formula & symmetry & case & measured & theory & result \\
\hline
MoPt & Pmma & - & - & PET-OMAD-S (machine-learned potential) & polycrystalline shear modulus in the Voigt-Reuss-Hill approximation 141.8 GPa; aggregate Young's modulus Y (VRH) 365.4 GPa; Hill-averaged Poisson ratio 0.288; aggregate compressional wave velocity V$_P$ 5.415 km s⁻¹; polycrystalline shear wave velocity 2.953 km s⁻¹; elastic-constant Debye temperature T$_D$ 398.8 K \\
Cl1 Na1 & - & - & shear modulus 14.4 GPa (halite), Young's modulus 40 GPa (rock salt), C11 49 GPa (rock-salt, 298 K), C12 12.4 GPa (single crystal, 298 K, adiabatic), C44 12.7 GPa (Cl1 Na1 structure, 298 K, adiabatic), Poisson's ratio 0.254 (rock salt, 300 K, Hill average of measured single-crystal constants, ultrasonic pulse) & PBEsol & polycrystalline shear modulus in the Voigt-Reuss-Hill approximation 15.21 GPa; aggregate Young's modulus Y (VRH) 38.15 GPa; elastic stiffness coefficient c$_{11}$ 54.87 GPa; elastic stiffness coefficient c$_{12}$ 11.31 GPa; elastic stiffness coefficient c$_{44}$ 11.93 GPa; Hill-averaged Poisson ratio 0.254 \\
As2 In3 Sb1 & I$\bar{4}$m2 & - & - & PBEsol & polycrystalline shear modulus in the Voigt-Reuss-Hill approximation 23.70 GPa; aggregate Young's modulus Y (VRH) 61.53 GPa; elastic stiffness coefficient c$_{11}$ 87.94 GPa; elastic stiffness coefficient c$_{12}$ 24.90 GPa; elastic stiffness coefficient c$_{13}$ 40.19 GPa; elastic stiffness coefficient c$_{33}$ 70.94 GPa \\
SrCd2As2 & P-3m1 & - & - & PET-OMAD-S (machine-learned potential) & polycrystalline shear modulus in the Voigt-Reuss-Hill approximation 28.49 GPa; aggregate Young's modulus Y (VRH) 72.16 GPa; elastic stiffness coefficient c$_{11}$ 100.7 GPa; elastic stiffness coefficient c$_{12}$ 34.99 GPa; elastic stiffness coefficient c$_{13}$ 29.89 GPa; elastic stiffness coefficient c$_{33}$ 77.55 GPa \\
stolzite (PbWO$_4$) & - & - & - & PBEsol & polycrystalline shear modulus in the Voigt-Reuss-Hill approximation 25.11 GPa; aggregate Young's modulus Y (VRH) 67.74 GPa; elastic stiffness coefficient c$_{11}$ 114.8 GPa; elastic stiffness coefficient c$_{12}$ 72.45 GPa; elastic stiffness coefficient c$_{13}$ 52.75 GPa \\
β-HGaO$_2$ & Pmn2$_1$ & - & - & PBEsol & polycrystalline shear modulus in the Voigt-Reuss-Hill approximation 102.3 GPa; aggregate Young's modulus Y (VRH) 253.3 GPa; Hill-averaged Poisson ratio 0.238; aggregate compressional wave velocity V$_P$ 7.395 km s⁻¹; polycrystalline shear wave velocity 4.335 km s⁻¹ \\
HfTaC2 & P4/mmm & - & HfTaC2 (alloy, Fm-3m): Young's modulus 559.3 GPa & PET-OMat-S (machine-learned potential) & polycrystalline shear modulus in the Voigt-Reuss-Hill approximation 193.1 GPa; aggregate Young's modulus Y (VRH) 468.2 GPa; elastic stiffness coefficient c$_{11}$ 515.8 GPa; elastic stiffness coefficient c$_{12}$ 181.9 GPa; elastic stiffness coefficient c$_{13}$ 111.8 GPa; elastic stiffness coefficient c$_{33}$ 598.1 GPa \\
zinc-blende InAs & F-43m & at 1.5 GPa & InAs (F-43m) at ambient pressure: shear modulus 28 GPa, Young's modulus 74 GPa, C44 39.6 GPa, Poisson's ratio 0.3; InAs (cubic, F-43m) at ambient pressure: C12 45.3 GPa (298 K); InAs (zinc blende, F-43m) at ambient pressure: C11 83.29 GPa (300 K) & PBEsol & polycrystalline shear modulus in the Voigt-Reuss-Hill approximation 26.48 GPa; aggregate Young's modulus Y (VRH) 69.69 GPa; elastic stiffness coefficient c$_{11}$ 85.57 GPa; elastic stiffness coefficient c$_{12}$ 51.95 GPa; elastic stiffness coefficient c$_{44}$ 35.90 GPa; Hill-averaged Poisson ratio 0.316 \\
rhombohedral Sb & - & P = 1 GPa & Sb (A7, R-3m) at ambient pressure: shear modulus 20.7 GPa; Sb (R-3m) at ambient pressure: Young's modulus 77.9 GPa (298 K), C11 99.4 GPa (single crystal, 298 K), C12 30.9 GPa (295 K, quoted from Pace et al.); Sb (trigonal, R-3m) at ambient pressure: C13 26.1 GPa (single crystal, 298 K, adiabatic), C33 42.7 GPa (single crystal, 298 K, adiabatic) & PBEsol & polycrystalline shear modulus in the Voigt-Reuss-Hill approximation 30.19 GPa; aggregate Young's modulus Y (VRH) 75.50 GPa; elastic stiffness coefficient c$_{11}$ 105.5 GPa; elastic stiffness coefficient c$_{12}$ 31.66 GPa; elastic stiffness coefficient c$_{13}$ 33.70 GPa; elastic stiffness coefficient c$_{33}$ 59.93 GPa \\
Se1 Te3 Zn4 & P$\bar{4}$3m & - & - & PET-OMAD-S (machine-learned potential) & polycrystalline shear modulus in the Voigt-Reuss-Hill approximation 23.87 GPa; aggregate Young's modulus Y (VRH) 62.03 GPa; frequency of the highest optical mode at Γ in the computed cell 190.6 cm^-1; E$_{mix}$ (ref. ZnSe and ZnTe, both F$\bar{4}$3m) 15.88 meV/atom; Hill-averaged Poisson ratio 0.299; aggregate compressional wave velocity V$_P$ 3.839 km s⁻¹ \\
Ir3 Ti1 & I4/mmm & - & - & PET-OMAD-S (machine-learned potential) & polycrystalline shear modulus in the Voigt-Reuss-Hill approximation 180.6 GPa; aggregate Young's modulus Y (VRH) 451.0 GPa; elastic stiffness coefficient c$_{11}$ 470.6 GPa; elastic stiffness coefficient c$_{12}$ 231.3 GPa; elastic stiffness coefficient c$_{13}$ 198.6 GPa; elastic stiffness coefficient c$_{33}$ 491.9 GPa \\
B1 Ga1 P2 & P3m1 & - & - & PBEsol & polycrystalline shear modulus in the Voigt-Reuss-Hill approximation 81.76 GPa; aggregate Young's modulus Y (VRH) 197.1 GPa; elastic stiffness coefficient c$_{11}$ 218.0 GPa; elastic stiffness coefficient c$_{12}$ 51.92 GPa; elastic stiffness coefficient c$_{13}$ 40.64 GPa \\